{"formula": "AuZrGe2", "sg": "P4/mmm", "xc": "r²SCAN", "volume [Å3/atom]": 17.9}
{"formula": "GaHf2Sb3", "sg": "P-4m2", "xc": "GGA-PBEsol", "remark": "doubtful", "ħω_p,c [eV]": 2.188, "bulk resistivity × MFP, c direction [10⁻¹⁶ Ω m²]": 68.32}
{"formula": "Al3InAu2", "sg": "P-4m2", "xc": "MACE-MPA-0 (machine-learned potential)", "elastic modulus C44 [GPa]": 33.23, "ν_VRH": 0.342, "speed of sound (longitudinal, polycrystalline) [km/s]": 3.918, "transverse elastic wave velocity in the polycrystal [km/s]": 1.922, "elastic Debye temperature θD [K]": 236.5}
{"formula": "Sr3Zn4", "sg": "Immm", "xc": "GGA-PBEsol", "frequency of the lowest Γ-point optical mode (negative values denote imaginary frequencies) [1/cm]": 58.26}
{"formula": "ZnBeO2", "sg": "I-42d", "xc": "HSE06", "calculated electronic band gap [eV]": 4.59}
{"formula": "Cd2MgF6", "sg": "P-31m", "case": "on the lattice of MgZn2F6", "xc": "r²SCAN", "average nearest-neighbour interatomic distance [Å]": 1.937, "Cd-site bond length averaged over the 6 nearest neighbours [Å]": 2.134}
{"formula": "GaAg2BSe4", "sg": "I-4", "xc": "r²SCAN", "remark": "doubtful", "direction-averaged hole mass mh (harmonic mean) [mₑ]": 0.713}
{"formula": "Ag3Ru3Mo2", "sg": "Amm2", "xc": "r²SCAN", "volume [Å3/atom]": 15.4}
{"formula": "InAlB2P4", "sg": "Pmm2", "xc": "GGA-PBEsol", "calculated lowest direct band-gap energy E_dir [eV]": 0.347}
{"formula": "antifluorite lithium oxide", "case": "+4.5% uniaxial strain along [001]", "xc": "PBEsol+D3(BJ)", "volume [Å3/atom]": 8.1, "expt.": "unstrained Li2O (Fm-3m): volume 8.22 Å³/atom (diffraction)"}
{"formula": "Al2O3", "sg": "Cmc21", "case": "+2% biaxial strain in the (001) plane", "xc": "rMGGAC", "calculated electronic band gap [eV]": 5.19, "expt.": "unstrained Al2O3 (sapphire, R-3c): band gap 9.0 eV (300 K)"}
{"formula": "PbAg2SrGe", "sg": "C2", "xc": "HSE06", "volume [Å3/atom]": 24.7}
{"formula": "Sc4CS2", "sg": "Cmmm", "xc": "r²SCAN", "electrical resistivity at 300 K [μΩ cm]": 27.9}
{"formula": "NbTa2AsB2", "sg": "Amm2", "xc": "GGA-PBEsol", "remark": "without LO-TO splitting", "highest optical phonon frequency at Γ [1/cm]": 539}
{"formula": "Sn3Ga2Ba", "sg": "P6/mmm", "xc": "r²SCAN+SOC", "remark": "doubtful", "DOS within ~0.2 eV of EF [states/eV per atom]": 0.425}
{"formula": "Ni2Zr6ON", "sg": "C2/m", "xc": "r²SCAN", "D_calc [g/cm³]": 7.169, "average nearest-neighbour interatomic distance [Å]": 2.353, "a-axis length [Å]": 11.01, "cell length b [Å]": 3.323, "cell parameter along the c axis [Å]": 8.795, "∠(a, c) of the conventional cell [degrees]": 90.11}